formula  space group  system  method  remark  result  experiment
In$_{2}$YAlN$_{4}$ (indium yttrium aluminum nitride)  P3m1, #156  +2.25% equibiaxial strain in (0001), other strain components zero  HSE06@PBE  -  computed smallest direct gap 1.430 eV  -
YAlSe$_{3}$ (yttrium aluminum selenide)  R32, #155  biaxial ε$_{∥}$ = -1%, (0001) plane  PBE0@PBE  -  computed smallest direct gap 2.782 eV  -
A15 V3Ga  Pm-3n  +2% biaxial strain in the (001) plane, other dimensions held  PBE  -  computed band gap 0.00 eV  unstrained V3Ga (Pm-3n): band gap = 0 eV (a metal, no gap)
BN  -  sheet  PBE  -  hole mass (harmonic mean over directions) 0.646 m_e  -
LaCoP3  C2/m  -  PBE  -  density of states within about 0.2 eV of the Fermi level 0.574 states/eV per atom; spin polarisation near the Fermi level 1.20 %; largest spin moment on one atom 0.463 μB  -
Fe2Pt3Ni3  Pmm2  +0.8% biaxial strain in the (001) plane  PBEsol  doubtful  density of states within about 0.2 eV of the Fermi level 0.777 states/eV per atom  -
Ba2TiZrO6  P4/mmm  +2% uniaxial strain along [100]  HSE06+D3(BJ)  -  computed smallest direct gap 3.767 eV  -
Cs$_{2}$CuAlCl$_{6}$ (cesium copper aluminum chloride)  Fm-3m, #225  -  PBE  doubtful  hole mass (harmonic mean over directions) 2.054 m_e  -
Rb$_{2}$MnTe$_{2}$ (rubidium manganese telluride)  Ibam, #72  -  PBEsol+U  -  largest spin moment on one atom 4.500 μB  -
GeHf3O8  C2  -  PBE  -  density 3.651 g/cm³; mean distance to the nearest neighbour 1.862 Å; lattice constant a 8.747 Å; lattice constant b 8.747 Å; lattice constant c 8.751 Å; β of the conventional cell 90.04 °  -
La$_{2}$Mn$_{2}$O$_{7}$ (lanthanum manganese oxide)  Fd-3m, #227  -  PBEsol  -  density 6.267 g/cm³; mean distance to the nearest neighbour 2.014 Å; lattice constant a 10.19 Å; mean distance from the La site to its 2 nearest neighbours 2.207 Å  -
CuAl5  P-3m1  -1.5% uniaxial strain along [0001]  MACE-MPA-0 (machine-learned potential)  -  lowest optical phonon at the zone centre (negative if imaginary) 18.19 cm⁻¹  -